First-principles data

With HSE06, we obtain for YCuTe$_{2}$ (P3m1) a calculated minimum direct band gap of 2.10 eV and a calculated band gap including spin-orbit coupling of 0.87 eV. As measured, YCuTe2 (low-temperature trigonal, P-3m1) has a band gap of 0.6 eV (ceramic).
Calculations on the point defect $\mathrm{Ga_{i}}$ in stannite Cu$_{2}$ZnSiTe$_{4}$ with r2SCAN+rVV10, against HSE06's band edges yield a donor transition level below the conduction band minimum of 0.02 eV and a depth of the defect's deepest level from the nearer band edge of 0.02 eV.
Calculations on BaZnOTe (Cmcm) with r2SCAN yield a net spin moment of 0.00 μ_B/atom.
With r2SCAN, we obtain for the Ta$_{6}$Nb$_{3}$Ru(31$\bar{1}$) surface (P2$_{1}$/m) a surface energy γ of 2.52 J m-2.
With r2SCAN, we obtain for Hf$_{3}$Ge (P4$_{2}$/n) a modulus of elasticity in shear of 68 GPa and an E-modulus of 174 GPa.
With r2SCAN+rVV10, we obtain for Li2ZrI6 (P-31c) (no spin) an E$_{form}$ of -1.19 eV atom⁻¹.
With r2SCAN+rVV10, we obtain for the Co$_{2}$PtNb$_{4}$Se$_{12}$(40$\bar{1}$) surface (C2/m) (no spin) a surface energy γ of 0.29 J m-2.
Calculations on the Nb$_{6}$PtCu(111) surface (Pm$\bar{3}$) with r2SCAN yield a DFT-r2SCAN adsorption energy of atomic hydrogen of -1.277 eV.
Calculations on ScAu2Al (Fm-3m) (compare: mixture) with PBEsol yield a PBEsol equilibrium volume of 17.23 Å³ per atom and an E$_{f}$ (PBEsol) of -0.741 eV atom⁻¹.
Calculations on Cs2CaF4 (I4/mmm) with an optimally tuned hybrid (PBE-based, with a spin-orbit correction) yield an excess of the minimum direct energy gap over E$_{g}$ as predicted by the optimally tuned hybrid of 0.13 eV.
With r2SCAN+rVV10, against HSE06's band edges, we obtain for the point defect $\mathrm{As_{Te}}$ in Ag$_{2}$HgSiTe$_{2}$Se$_{2}$ (C2) a donor transition level below the conduction band minimum of 0.89 eV, an acceptor level position above E$_{v}$ of 0.11 eV and a depth of the defect's deepest level from the nearer band edge of 0.11 eV.
With r2SCAN, we obtain for the NiGaSi(100) surface (F$\bar{4}$3m) (no spin) a workfunction of 4.41 eV.